r²SCAN, from the elastic constants predicts that Mg₃Zn₃Mn₂Mo₇ON₁₄ (P3m1) has a longitudinal sound speed of a polycrystal of 7.92 km/s, a shear sound speed of a polycrystal of 4.43 km/s and a Debye temperature from the elastic constants of 679 K. r²SCAN, from the elastic constants gives LiPN₂ (I-42d) a longitudinal sound speed of a polycrystal of 9.90 km/s, a shear sound speed of a polycrystal of 6.03 km/s and a Debye temperature from the elastic constants of 935 K. r²SCAN, from the elastic constants predicts that Be₂VBO₆ (C2) has a longitudinal sound speed of a polycrystal of 8.55 km/s, a shear sound speed of a polycrystal of 4.98 km/s and a Debye temperature from the elastic constants of 787 K. r²SCAN, from the elastic constants predicts that Mo₂O₃(PO₄)₂ (Fmm2) has a longitudinal sound speed of a polycrystal of 6.33 km/s, a shear sound speed of a polycrystal of 2.89 km/s and a Debye temperature from the elastic constants of 369 K. r²SCAN+rVV10, from the elastic constants predicts that La₂BiO₂ (lanthanum bismuth oxide) (Cmce) has a longitudinal sound speed of a polycrystal of 3.75 km/s, a shear sound speed of a polycrystal of 2.14 km/s and a Debye temperature from the elastic constants of 244 K. r²SCAN, from the elastic constants gives ScTa₃S₆ (scandium tantalum sulfide) (R32) a longitudinal sound speed of a polycrystal of 5.00 km/s, a shear sound speed of a polycrystal of 2.74 km/s and a Debye temperature from the elastic constants of 333 K. As measured, ZrSiO4 (I41/amd) has a longitudinal speed of sound of 8.935 km/s (zircon, single crystal, 298 K, Hill average from single-crystal elastic constants, ultrasonic pulse), a transverse speed of sound of 4.828 km/s (zircon, single crystal, 298 K, Hill average from single-crystal elastic constants, ultrasonic pulse) and a Debye temperature of 718 K (single crystal, from elastic constants, mean sound speed from measured single-crystal elastic constants). r²SCAN, from the elastic constants gives ZrSiO₄ (zirconium orthosilicate) (I4₁/amd) a longitudinal sound speed of a polycrystal of 8.91 km/s, a shear sound speed of a polycrystal of 4.79 km/s and a Debye temperature from the elastic constants of 708 K. r²SCAN, from the elastic constants gives xenotime yttrium orthophosphate a longitudinal sound speed of a polycrystal of 7.46 km/s, a shear sound speed of a polycrystal of 3.92 km/s and a Debye temperature from the elastic constants of 555 K. r²SCAN+rVV10, from the elastic constants gives ScSiSe₃ (P-31m) a longitudinal sound speed of a polycrystal of 3.69 km/s, a shear sound speed of a polycrystal of 2.17 km/s and a Debye temperature from the elastic constants of 222 K. r²SCAN, from the elastic constants gives Zn₃BeSe₄ (zinc beryllium selenide) (P-43m) a longitudinal sound speed of a polycrystal of 4.75 km/s, a shear sound speed of a polycrystal of 2.61 km/s and a Debye temperature from the elastic constants of 310 K. r²SCAN, from the elastic constants predicts that marcasite lithium superoxide has a longitudinal sound speed of a polycrystal of 6.61 km/s, a shear sound speed of a polycrystal of 3.99 km/s and a Debye temperature from the elastic constants of 618 K. r²SCAN, from the elastic constants gives Be2SnGeP4 (P-4m2) a longitudinal sound speed of a polycrystal of 6.73 km/s, a shear sound speed of a polycrystal of 4.06 km/s and a Debye temperature from the elastic constants of 501 K. r²SCAN, from the elastic constants gives Sc₂InS₄ (scandium indium sulfide) (C2/m) a longitudinal sound speed of a polycrystal of 4.60 km/s, a shear sound speed of a polycrystal of 2.88 km/s and a Debye temperature from the elastic constants of 324 K. r²SCAN+rVV10, from the elastic constants predicts that CsTl3Sn4S6 (P21) has a longitudinal sound speed of a polycrystal of 2.18 km/s, a shear sound speed of a polycrystal of 1.07 km/s and a Debye temperature from the elastic constants of 108 K. r²SCAN, from the elastic constants gives NdCrB₄ (neodymium chromium boride) (Cmmm) a longitudinal sound speed of a polycrystal of 8.37 km/s, a shear sound speed of a polycrystal of 5.45 km/s and a Debye temperature from the elastic constants of 810 K. r²SCAN+rVV10, from the elastic constants predicts that GaAl₄P₅ (gallium aluminum phosphide) (R3m) has a longitudinal sound speed of a polycrystal of 7.67 km/s, a shear sound speed of a polycrystal of 4.34 km/s and a Debye temperature from the elastic constants of 524 K. r²SCAN, from the elastic constants predicts that Zn₂SiS₂ (R3m) has a longitudinal sound speed of a polycrystal of 5.99 km/s, a shear sound speed of a polycrystal of 3.31 km/s and a Debye temperature from the elastic constants of 402 K. r²SCAN, from the elastic constants predicts that GaSCl (P2₁3) has a longitudinal sound speed of a polycrystal of 2.40 km/s, a shear sound speed of a polycrystal of 1.50 km/s and a Debye temperature from the elastic constants of 162 K. r²SCAN+U, from the elastic constants predicts that PbBiMnO₄ (lead bismuth manganese oxide) (P2₁/c) has a longitudinal sound speed of a polycrystal of 3.04 km/s, a shear sound speed of a polycrystal of 1.60 km/s and a Debye temperature from the elastic constants of 204 K. r²SCAN+rVV10, from the elastic constants predicts that CuPd₃O₄ (copper palladium oxide) (Pmna) has a longitudinal sound speed of a polycrystal of 5.49 km/s, a shear sound speed of a polycrystal of 2.24 km/s and a Debye temperature from the elastic constants of 315 K. r²SCAN+rVV10, from the elastic constants predicts that Be₆Al₄Si₈C₁₁N₄ (P3m1) has a longitudinal sound speed of a polycrystal of 12.20 km/s, a shear sound speed of a polycrystal of 7.65 km/s and a Debye temperature from the elastic constants of 1186 K. r²SCAN, from the elastic constants predicts that SnGeSi4 (P-3m1) has a longitudinal sound speed of a polycrystal of 6.42 km/s, a shear sound speed of a polycrystal of 3.86 km/s and a Debye temperature from the elastic constants of 446 K. r²SCAN, from the elastic constants predicts that K2CuVSe2S2 (Fdd2) has a longitudinal sound speed of a polycrystal of 3.35 km/s, a shear sound speed of a polycrystal of 1.86 km/s and a Debye temperature from the elastic constants of 200 K. r²SCAN+rVV10, from the elastic constants predicts that CuCdMnPtO₆ (Pmma) has a longitudinal sound speed of a polycrystal of 6.11 km/s, a shear sound speed of a polycrystal of 2.95 km/s and a Debye temperature from the elastic constants of 439 K. r²SCAN, from the elastic constants predicts that AcTaO4 (P21/c) has a longitudinal sound speed of a polycrystal of 4.62 km/s, a shear sound speed of a polycrystal of 2.36 km/s and a Debye temperature from the elastic constants of 325 K. r²SCAN+rVV10, from the elastic constants gives Rb₃Ag₂GaS₄ (rubidium silver gallium sulfide) (P2₁/c) a longitudinal sound speed of a polycrystal of 3.01 km/s, a shear sound speed of a polycrystal of 1.51 km/s and a Debye temperature from the elastic constants of 160 K. r²SCAN, from the elastic constants gives Ba₂Si₃O₆(TeO₃)₂ (P2₁3) a longitudinal sound speed of a polycrystal of 5.41 km/s, a shear sound speed of a polycrystal of 3.11 km/s and a Debye temperature from the elastic constants of 421 K. r²SCAN, from the elastic constants gives Ta2V4O9 (P-3c1) a longitudinal sound speed of a polycrystal of 6.17 km/s, a shear sound speed of a polycrystal of 3.10 km/s and a Debye temperature from the elastic constants of 463 K. r²SCAN, from the elastic constants gives NbBO4 (I41/amd) a longitudinal sound speed of a polycrystal of 9.68 km/s, a shear sound speed of a polycrystal of 5.49 km/s and a Debye temperature from the elastic constants of 868 K. r²SCAN, from the elastic constants predicts that calcite-type aluminum orthoborate (R-3c) has a longitudinal sound speed of a polycrystal of 10.94 km/s, a shear sound speed of a polycrystal of 6.52 km/s and a Debye temperature from the elastic constants of 1067 K. r²SCAN, from the elastic constants predicts that Li8ZrW6N12 (P-31m) has a longitudinal sound speed of a polycrystal of 6.28 km/s, a shear sound speed of a polycrystal of 3.98 km/s and a Debye temperature from the elastic constants of 608 K. r²SCAN, from the elastic constants predicts that Bi₄Ti₃O₁₂ (bismuth titanate) (I-43d) has a longitudinal sound speed of a polycrystal of 3.70 km/s, a shear sound speed of a polycrystal of 2.23 km/s and a Debye temperature from the elastic constants of 287 K.